| crystal | symmetry | system | theory | remark | result | experiment |
|---|---|---|---|---|---|---|
| Co₄CdO₅ | Cm, No. 8 | - | PET-OMat-S (machine-learned potential) | - | bulk modulus B0 117 GPa | - |
| BaSrTi₂O₆ (BST50) | P4/mmm, No. 123 | +1.5% shear strain between [110] and [001] | vdW-DF-cx | doubtful | hole conductivity effective mass (directional harmonic mean) 1.131 m0 | - |
| AlHf₆SiC₄ | P-6m2, No. 187 | - | PET-OMat-S (machine-learned potential) | - | formation energy from the elements -0.9 eV/atom | - |
| VHfGe₂ | R-3m, No. 166 | - | PBE | - | magnetic moment per atom 0.2 μB/atom | - |
| TaNbP2 | C2 | -0.5% biaxial strain in the (010) plane | PBE | - | strain energy Es 1.032 meV per atom; mean in-plane stress (negative in compression) -1.941 GPa | - |
| B₃Al₄NAs₆ | R3m, No. 160 | - | r2SCAN | - | electron band mass 0.24 m0 | - |
| GaInS₂ | - | 2D sheet | LDA | - | calculated E_gap 2.1 eV | - |
| Cr₂TiMoN₄ | P2/m, No. 10 | - | PBEsol | - | calculated E_gap 0.0 eV | - |
| MoWS₄ | P-6m2, No. 187 | +0.75% biaxial strain in the (0001) plane | optB88-vdW | without LO-TO splitting | highest phonon wavenumber at q = 0 (without LO–TO splitting) 448 1/cm | - |
| ZnCdNiFe | Pmm2, No. 25 | - | PBE | - | volume per atom 14 Å3/atom | - |
| ZnMgO₂ | R-3m, No. 166 | -1.5% biaxial strain in the (0001) plane | BLYP | - | strain energy Es 4.819 meV per atom; mean in-plane stress (negative in compression) -5.561 GPa | - |
| Al₄Se₃S | P3m1, No. 156 | - | PET-OMAD-S+D3(BJ) (machine-learned potential) | - | bulk modulus B0 39 GPa | - |
| ZnCdMgSe₃ | P3m1, No. 156 | - | WC | - | volume per atom 25 Å3/atom | - |
| Al₂GaSb₃ | Imm2, No. 44 | - | LDA | without LO-TO splitting | highest phonon wavenumber at q = 0 (without LO–TO splitting) 323 1/cm | - |
| TiS₂ (titanium(IV) sulfide) | P6₃/mmc, No. 194 | - | r²SCAN+rVV10 | without LO-TO splitting | highest phonon wavenumber at q = 0 (without LO–TO splitting) 408 1/cm | - |
| ReSSe | R3m, No. 160 | - | rev-vdW-DF2 | - | lowest zone-center optical phonon frequency (negative if imaginary) 156.3 1/cm | - |
| SnCd₂MgO₄ | Amm2, No. 38 | - | LAK | - | hole conductivity effective mass (directional harmonic mean) 0.674 m0 | - |
| anatase (titania) | - | - | WC | - | calculated direct band gap 2.428 eV | smallest direct gap = 3.5 eV (anatase) |
| AlIn₄BPAs₅ | Cm, No. 8 | - | PBEsol+D3(BJ) | - | volume per atom 24 Å3/atom | - |
| NbHf₅N₆ | P2/m, No. 10 | - | PBEsol | - | ρ_calc 13.22 g/cm^3; avg. NN distance rNN 2.221 Å; lattice parameter a 5.492 Å; lattice parameter b 3.162 Å; cell parameter along the c axis 7.736 Å; ∠(a, c) of the conventional cell 90.05 ° | - |
| Ga₂PdLi | Fm-3m, No. 225 | - | PBEsol | without LO-TO splitting | highest phonon wavenumber at q = 0 (without LO–TO splitting) 358 1/cm | - |
| α-bismuth monoiodide | C2/m, No. 12 | - | r²SCAN+D3(BJ) | - | volume per atom 41 Å3/atom | volume = 39.31 Å³/atom (diffraction) |
| ScInN₂ | Pna2₁, No. 33 | - | PBEsol | - | electron band mass 0.49 m0 | - |
| rutile stannic oxide | P4₂/mnm, No. 136 | +3% biaxial strain in the (001) plane, other dimensions held | rigid-ion Morse (force field) | - | strain energy Es 30.02 meV per atom; mean in-plane stress (negative in compression) 12.37 GPa | - |